First-principles data

Mn2O3 in Pbcn was studied in r²SCAN+rVV10, where its formation enthalpy equals -2.07 eV per atom. When Mn2O3 (phase not stated) is measured, the formation enthalpy is -971.1 kJ/mol, or -2.013 eV/atom (298 K).

CsZn2F5 in Cc was studied in DFT-PBE, where its formation enthalpy equals -2.41 eV per atom.

Within r²SCAN0, tetragonal BaSr$_2$PbF$_8$ in I4/mmm, tetragonal is found to have a formation enthalpy of -3.86 eV per atom.

Within r²SCAN+rVV10, tetragonal CrSbO$_4$ (chromium antimonate) in I4$_1$md, tetragonal is found to have a formation enthalpy of -2.02 eV per atom.

Within r²SCAN+U+rVV10, triclinic NiMn$_2$Cl$_6$ in P$\bar{1}$, triclinic is found to have a formation enthalpy of -1.40 eV per atom.

Within DFT-r2SCAN, orthorhombic ordered K$_{0.5}$Na$_{0.5}$NiF$_3$ in Pmc2$_1$, orthorhombic is found to have a formation enthalpy of -2.59 eV per atom.

elpasolite-type (NH$_4$)$_2$NaInF$_6$ was studied in DFT-r2SCAN, where its formation enthalpy equals -1.60 eV per atom.

monoclinic CuNi(CN$_2$)$_2$ in P2$_1$/c, monoclinic was studied in r²SCAN+rVV10, where its formation enthalpy equals 0.14 eV per atom.

Within DFT-HSE06, tetragonal EuCrO$_2$ in P4/mmm, tetragonal is found to have a formation enthalpy of -2.41 eV per atom.

orthorhombic RhO(OH) (rhodium(III) oxide hydroxide) in Pmn2$_1$, orthorhombic was studied in DFT-r2SCAN, where its formation enthalpy equals -1.02 eV per atom.

Within r²SCAN+U, LaFeO3 in Im-3 is found to have a formation enthalpy of -2.81 eV per atom. Experimentally, LaFeO3 (Pnma) has a formation enthalpy of -1374 kJ/mol (298 K).

orthorhombic BaAgCu$_2$O$_4$ in Cmmm, orthorhombic was studied in r²SCAN+rVV10, where its formation enthalpy equals -1.18 eV per atom.

cubic potassium silicofluoride in Fm$\bar{3}$m, cubic was studied in r²SCAN+rVV10, where its formation enthalpy equals -3.46 eV per atom. As measured, it has a formation enthalpy of -2956 kJ/mol (298 K).

Within r²SCAN+rVV10, orthorhombic NaSnPS in I2$_1$2$_1$2$_1$, orthorhombic is found to have a formation enthalpy of -0.52 eV per atom.

Within DFT-r2SCAN, hexagonal CaPd$_6$B$_3$ in P$\bar{6}$m2, hexagonal is found to have a formation enthalpy of -0.34 eV per atom.

scheelite-type hafnium orthosilicate in I4$_1$/a, tetragonal was studied in DFT-HSE06, where its formation enthalpy equals -3.23 eV per atom. Experimentally, HfSiO4 (hafnon (zircon structure), I41/amd) has a formation enthalpy of -2050.6 kJ/mol (298 K, drop solution calorimetry).

LuMn5Te8 in P3m1 was studied in r²SCAN+rVV10, where its formation enthalpy equals -0.64 eV per atom.

Within rev-vdW-DF2, monoclinic TlOH (thallous hydroxide) in P2$_1$, monoclinic is found to have a formation enthalpy of -0.84 eV per atom. In experiments on TlOH (phase not stated), the formation enthalpy is -238.9 kJ/mol (298 K).

Within r²SCAN+U, orthorhombic VReCl$_6$ in Pnnm, orthorhombic is found to have a formation enthalpy of -1.09 eV per atom.

Lu2Co15Cu2 in C2/m was studied in DFT-r2SCAN, where its formation enthalpy equals -0.07 eV per atom.

Cs6SnI2 in Fm-3m was studied in DFT-PBE, where its formation enthalpy equals -0.54 eV per atom.

hexagonal MnHg$_2$ in P6/mmm, hexagonal was studied in DFT-PBE, where its formation enthalpy equals 0.38 eV per atom.

tetragonal NaTl$_2$VSe$_4$ in I$\bar{4}$, tetragonal was studied in r²SCAN+rVV10, where its formation enthalpy equals -0.70 eV per atom.

YPt2In in P63/mmc was studied in DFT-HSE06, where its formation enthalpy equals -1.11 eV per atom.